Simulation summary

When O6 Ru1 Sr2 Zr1 (space group I4/m) (-2% [001] uniaxial strain) is calculated with MACE-MPA-0 (machine-learned potential), the energy relative to the unstrained cell is 4.093 meV/atom and the uniaxial stress, positive in tension is -4.955 GPa. When Cu2 O1 Se1 (space group R-3m) is calculated with SevenNet-l3i5 (machine-learned potential), the lowest optical phonon at the zone centre (negative if imaginary) is -216.6 cm⁻¹. When HfZrN2 (space group P4/nmm) (+3.6% shear strain between [100] and [001]) is calculated with vdW-DF-C09, the theoretical band gap is 0.00 eV. When In1 Te1 (space group P6₃/mmc) is calculated with PET-OMAD-S+D3(BJ) (machine-learned potential), the volume is 32.9 Å³/atom. Experiment gives In1 Te1 (Fm-3m) a volume of 29.22 Å³/atom (diffraction). We ran PET-OMat-S (machine-learned potential) on ordered Ga₀.₅Al₀.₅N (space group Pmc2₁) (remark: without LO-TO splitting) and found that its top optical phonon is 701 cm-1. We ran MACE-MPA-0 (machine-learned potential) on Co2 Fe2 Ni1 Pd1 (space group P4/mmm) and found that its lowest optical phonon at the zone centre (negative if imaginary) is 106.6 cm⁻¹. When Cl3 Fe1 (space group Pm-3m) (pressure: 6 GPa) is calculated with SevenNet-0 (machine-learned potential), the volume is 20.7 Å³/atom. In experiments on Cl3 Fe1 (R-3) at ambient pressure, the volume is 23.04 Å³/atom (diffraction). When Au1 Lu1 Sn1 (space group P6₃mc) (pressure: 4.5 GPa) is calculated with PBEsol, the density of states at the Fermi level is 0.150 states/eV per atom. When C1 Nb1 Sn1 V1 (space group P3m1) (pressure: 12 GPa) is calculated with PBE, the density of states within about 0.2 eV of the Fermi level is 0.731 states/eV per atom, the spin polarisation near the Fermi level is -5.66 % and the largest spin moment on one atom is 0.535 μB. We ran PBE on Bi1 Cl12 Cs4 Nb1 (space group R-3m) and found that its density is 3.115 g/cm³, its mean distance to the nearest neighbour is 2.772 Å, its lattice constant a is 7.766 Å, its lattice constant c is 38.55 Å and its mean distance from the Cl site to its first shell of neighbours is 2.558 Å. We ran PBE+D3(BJ) on ordered In₀.₅Ga₀.₅S₀.₂₅Se₀.₇₅ (space group R3m) (ε_biax = -1.6% in the (0001) plane) and found that its lattice constant a is 3.790 Å, its lattice constant c is 49.01 Å, its density is 5.215 g/cm³, its mean distance to the nearest neighbour is 2.527 Å, its shortest distance from Se to its first shell of neighbours is 2.483 Å and its longest distance from Se to its first shell of neighbours is 2.611 Å. We ran PBEsol on Pt1 Si2 Ti1 (space group P2₁/m) (ε_biax = +0.75% in the (001) plane) and found that its lattice constant a is 5.591 Å, its lattice constant b is 3.727 Å, its lattice constant c is 5.914 Å, its density is 8.063 g/cm³, its mean distance to the nearest neighbour is 2.466 Å and its shortest distance from Ti to its first shell of neighbours is 2.529 Å. We ran PBE on Nb1 O8 Ru3 (space group Cmmm) (pressure: 4 GPa) and found that its lattice constant a is 6.645 Å, its lattice constant b is 6.746 Å, its lattice constant c is 5.765 Å, its density is 6.736 g/cm³, its mean distance to the nearest neighbour is 1.957 Å and its shortest distance from Ru to its first shell of neighbours is 1.878 Å. We ran r²SCAN on Bi1 Ge1 Mg1 N1 (space group P3m1) and found that its volume is 21.8 Å³/atom. When rhombohedral LaFeO₃ (spin-paired calculation) is calculated with PBE, the density of states within about 0.2 eV of the Fermi level is 1.239 states/eV per atom and the energy relative to the ferromagnetic start is 513.8 meV per Fe atom. When Na1 O2 Sc1 (space group I4₁/amd) (pressure: 4.5 GPa) is calculated with HSE06, the theoretical band gap is 5.33 eV. When ordered Ta₀.₂₅Nb₀.₇₅P (space group Pm) is calculated with PBE, the volume is 17.2 Å³/atom. When La2Mg17 (space group R-3m) is calculated with PET-OMat-S (machine-learned potential), the elastic constant C44 is 21.51 GPa, the Poisson's ratio (Hill average) is 0.234, the longitudinal speed of sound in a polycrystal is 5.366 km/s, the transverse speed of sound in a polycrystal is 3.161 km/s and the elastic Debye temperature is 357.8 K. When wurtzite BN (ε_biax = -1.5% in the (0001) plane) is calculated with PBE0@PBE, the theoretical smallest direct gap is 10.72 eV. Measurements on BN (hexagonal (layered), P63/mmc) find a smallest direct gap of 6.42 eV (film, 300 K, photocurrent excitation spectroscopy). When CuSe (space group P4/nmm) is calculated with PET-MAD-S 1.6 (machine-learned potential) (remark: doubtful: it includes the strain energy of another functional's geometry), the energy relative to the P63/mmc structure is 62.49 meV/atom. When Al1 B3 N4 (space group Imm2) (pressure: 4.5 GPa) is calculated with GFN1-xTB (tight binding), the volume is 9.5 Å³/atom. When half-Heusler LaPtBi (space group F-43m) is calculated with LDA, the lowest optical phonon at the zone centre (negative if imaginary) is 91.24 cm⁻¹. When Co3 Ge3 Pt1 Si1 (space group Pm) is calculated with PBEsol (remark: doubtful: it includes the strain energy of another functional's geometry), the energy of formation is -0.41 eV/atom. When ordered Cd₀.₅Zn₀.₅MoO₄ (space group P2) (ε_biax = +0.8% in the (100) plane) is calculated with PBEsol (remark: doubtful), the hole mass (harmonic mean over directions) is 1.109 m_e.